Calculations on Pt3NiGe2Si2 (Pm) (-1.2% (001) biaxial strain) with PET-OMat-S (machine-learned potential) yield a mean atomic volume of 15 Å3/atom.

Experiment gives ZrGeO4 (I41/a) a volume of 10.41 Å³/atom (diffraction). With PBE, we obtain for ZrGeO4 (zirconium germanate) (Pmn21) a mean atomic volume of 11 Å3/atom.

Measurements on Co (Fm-3m) find a volume of 11.17 Å³/atom (diffraction). Calculations on Co (Im-3m) with PBE yield a mean atomic volume of 11 Å3/atom.

With MACE-MPA-0 (machine-learned potential), we obtain for NaCa4AsO3 (P-6m2) a mean atomic volume of 23 Å3/atom.

Calculations on RuCrCN (R3m) (pressure: 5 GPa) with PBE yield a mean atomic volume of 9 Å3/atom.

With MACE-MPA-0 (machine-learned potential), we obtain for Hf3ZrO8 (P1) (P1 order with 50% unlike pairs) a mean atomic volume of 12 Å3/atom.

With WC, we obtain for Cs2HgF4 (I4/mmm) a mean atomic volume of 22 Å3/atom.

Calculations on PtMoTe4 (P-6m2) with rev-vdW-DF2 yield a mean atomic volume of 25 Å3/atom.

Calculations on CSiO4 (I41md) with SevenNet-l3i5 (machine-learned potential) yield a mean atomic volume of 10 Å3/atom.

Calculations on WMo3N4 (P2/m) (+1% uniaxial deformation along [010]) with PET-OMat-S (machine-learned potential) yield a mean atomic volume of 10 Å3/atom.

In the lab, unstrained Mg2As2O7 (C2/m) shows a volume of 11.77 Å³/atom (diffraction). Calculations on thortveitite-type Mg2As2O7 (C2/m) (+1% uniaxial strain along [100]) with r²SCAN yield a mean atomic volume of 12 Å3/atom.

Calculations on HfTiN (Cmmm) with PBE yield a mean atomic volume of 14 Å3/atom.

Calculations on WMo3 (P2/m) (+0.75% (001) biaxial strain) with PBEsol yield a mean atomic volume of 16 Å3/atom.

Calculations on MoSnS4 (P-6m2) with r2SCAN+rVV10 yield a mean atomic volume of 20 Å3/atom.

Experimentally, unstrained NiO (Fm-3m) has a volume of 9.08 Å³/atom (diffraction). Calculations on cubic nickel oxide (-0.75% (001) biaxial strain) with rev-vdW-DF2 (remark: not the ground state) yield a mean atomic volume of 9 Å3/atom.

With PET-OMat-S (machine-learned potential), we obtain for ZrNb5N6 (R32) (at 6 GPa) a mean atomic volume of 11 Å3/atom.

With PET-OMat-S (machine-learned potential), we obtain for K3RbNa4S4 (P-43m) a mean atomic volume of 30 Å3/atom.

Calculations on Fe2Co3PtNi2 (Pmmm) with CHGNet 0.3.0 (machine-learned potential) yield a mean atomic volume of 12 Å3/atom.

With PBE, we obtain for NbWCN (P3m1) (-1.2% (0001) biaxial strain) a mean atomic volume of 11 Å3/atom.

Calculations on LaYO3 (lanthanum yttrium oxide) (P3m1) (pressure: 2.5 GPa) with PET-MAD-S 1.6 (machine-learned potential) yield a mean atomic volume of 15 Å3/atom.

With MACE-MPA-0 (machine-learned potential), we obtain for InAl3C3 (P-6m2) (-0.75% uniaxial deformation along [1-100]) a mean atomic volume of 14 Å3/atom.

Calculations on Sn2ZrTiO6 (Pmm2) (-3% uniaxial strain along [010]) with r²SCAN yield a mean atomic volume of 14 Å3/atom.

Calculations on TiTaAl6 (Cmmm) with EAM (force field) yield a mean atomic volume of 17 Å3/atom.

With PW91, we obtain for GaInAsSb (C2/m) a mean atomic volume of 24 Å3/atom.